Simulation summary

DFT (LDA) run on rhombohedral ordered Mg0.2Zn0.8O (space group R3m, no. 160) finished: formation energy = -2.01 eV/atom
AM05 run on Ga7As5Sb2 (space group P1), neutral Ga-on-Sb antisite (site 1 of 2), 28-atom cell, from the pure elements (remark: doubtful: it includes the strain energy of another functional's geometry) finished: formation energy E_f = 1.16 eV
HISS run on TiMo3 (space group Cmmm), neutral Ti-on-Mo antisite (next to 6 Mo and 2 Ti), 36-atom cell finished: density of electronic states g(E) within roughly 0.4 eV on either side of the Fermi level = 0.609 states/eV per atom
PET-OMat-S (machine-learned potential) run on tetragonal Nb4WSi3 (space group I4/mcm, no. 140) finished: softest optical mode frequency at q = 0 (negative if unstable) = 105.2 cm-1
r²SCAN+SOC run on orthorhombic Ti2As (space group Pnma, no. 62) finished: density of electronic states g(E) within roughly 0.4 eV on either side of the Fermi level = 0.778 states/eV per atom
r²SCAN+D3(BJ)-ATM+SOC run on triclinic Ga7P3As2Sb2 (space group P1, no. 1), neutral V_Ga center (site 1 of 7), 28-atom supercell, elemental reference states (remark: doubtful: it includes the strain energy of another functional's geometry) finished: formation energy E_f = 2.74 eV
DFT-HSE06 run on Sr5Ir3O12 (space group P-62m), Ru substituting for Ir, 1 in 6 (remark: doubtful: the cells may be in different spin or electronic states, so their differences needn't come from the stated change) finished: energy of substitution = -4.18 eV
DFT-r2SCAN run on tetragonal Ga4NAs2Sb (space group I-4, no. 82), O_N center, 1/4 substitution finished: energy of substitution = -1.58 eV
DFT-HSE06 run on wurtzite indium(III) antimonide, Ir_In center, 25% Ir substitution finished: theoretical E_LUMO − E_HOMO = 0.000 eV
PBEsol+DMFT run on weberite Na2NiCrF7, neutral V_F center (next to 1 Cr), supercell of 44 atoms (remark: not the ground state) finished: long-time d-shell moment in the paramagnet (maximum over sites) = 3.909 Bohr magnetons, maximum short-time (τ = 0) d-shell moment = 3.945 Bohr magnetons
r²SCAN+SOC run on tetragonal ordered HfZrMo0.5W0.5Ir (space group P-4m2, no. 115) finished: mean atomic volume = 17.7 A^3/atom
HISS run on Li5NBr2 (space group Immm), (010) surface, 9.0 Å film finished: theoretical minimum direct energy gap = 2.420 eV
r²SCAN+D3(BJ)-ATM run on tetragonal La2Zr2O5Te2 (space group I4/mmm, no. 139), (101) face, 8.1 Å thick layer finished: ionization potential = 3.49 eV
WC run on tetragonal ZrPt6Ag (space group P4/mmm, no. 123), Zn_Pt center (next to 4 Ag and 8 Pt), 8.33% Zn substitution finished: density of electronic states g(E) within roughly 0.4 eV on either side of the Fermi level = 0.645 states/eV per atom
DFT-HSE06 run on hexagonal Sn6GeO8 (space group P6_3mc, no. 186), neutral V_O center (site 3 of 4), supercell of 30 atoms finished: theoretical largest E_g near the Fermi energy = 1.333 eV, theoretical E_LUMO − E_HOMO = 1.333 eV
DFT-r2SCAN run on monoclinic K2MgZrSe2S2 (space group P2/m, no. 10) finished: speed of sound (shear waves, polycrystal) = 2.835 km s⁻¹, Debye temperature derived from elastic moduli = 321.7 K
DFT-r2SCAN run on trigonal RbAgSiF6 (space group P312, no. 149), neutral O_i center, supercell of 27 atoms finished: maximum displacement of a host atom from its unrelaxed position = 0.671 angstrom
DFT-r2SCAN run on VCo3 (space group P63/mmc), (0001) surface, 18.0 Å film (remark: doubtful) finished: surface energy σ = 1.73 J/m^2
DFT (LDA) run on orthorhombic NbPdSi (space group Pnma, no. 62) finished: density of electronic states g(E) within roughly 0.4 eV on either side of the Fermi level = 0.576 states/eV per atom
DFT-PBEsol run on TiCo2Al2 (space group R3m), (11-20) surface, 8.2 Å film (remark: doubtful: the cells may differ in a second way, such as a distortion that only some of them made, so their differences needn't come from the stated change) finished: net magnetic moment μ = 0.13 μB/atom
DFT (LDA) run on orthorhombic Zr3Pt3AlGa2 (space group Amm2, no. 38) finished: density of electronic states g(E) within roughly 0.4 eV on either side of the Fermi level = 0.389 states/eV per atom
HLE17 run on monoclinic GaAlTe3 (space group Cc, no. 9), (010) face, 18.9 Å thick layer finished: ionization potential = 6.20 eV
DFT-r2SCAN run on orthorhombic RbAu2PSe4 (space group I222, no. 23), Sn_P center, 1/4 substitution finished: unit cell dimension a = 6.601 angstrom, lattice constant b = 8.059 angstrom, unit-cell parameter c = 8.917 angstrom, ⟨d⟩ from the doped site to its 4 NNs = 2.550 angstrom, relative change in volume per atom = -0.142 %
WC run on Ru3Ir (space group Pmmn), (100) surface, 8.5 Å film (remark: doubtful: it includes the strain energy of another functional's geometry) finished: surface energy σ = 2.94 J/m^2
SOGGA run on Ruddlesden-Popper Ba2ZrO4, Ta_Ba center, 1/10 substitution (remark: doubtful: it includes the strain energy of another functional's geometry) finished: energy of substitution = 5.67 eV
DFT-HSE06 run on monoclinic Nb3Mo2CrC5N (space group Cm, no. 8) (remark: not the ground state; doubtful: the cell isn't fully relaxed) finished: net magnetic moment μ = 0.19 μB/atom
DFT-r2SCAN run on trigonal La3Bi2Te (space group P-3m1, no. 164), neutral Bi_Te center, supercell of 24 atoms finished: density of electronic states g(E) within roughly 0.4 eV on either side of the Fermi level = 0.340 states/eV per atom
DFT-HSE06 run on KNaEuNbO5 (space group P4/nmm), (100) surface, 8.5 Å film (remark: doubtful: it includes the strain energy of another functional's geometry) finished: surface energy σ = 0.74 J/m^2
HSE12 run on SiP (space group R3m) finished: theoretical E_gap = 1.29 eV; vs expt.: SiP (Cmc21): band gap 1.71 eV
HSE12 run on BeCd3S2Te2 (space group R3m), (11-20) surface, 6.3 Å film finished: theoretical minimum direct energy gap = 2.769 eV
DFT-HSE06 run on rhombohedral Al4C3 (space group R-3m), Ge substituting for C (5-fold site), 1 in 27 finished: theoretical largest E_g near the Fermi energy = 1.203 eV, theoretical E_LUMO − E_HOMO = 1.203 eV; vs expt.: undoped Al4C3 (R-3m): band gap 3.0 eV (approximate value)
r²SCAN+D3(BJ)-ATM run on monoclinic TiTaO4 (space group P2/c, no. 13), (010) face, 11.3 Å thick layer finished: ionization potential = 4.24 eV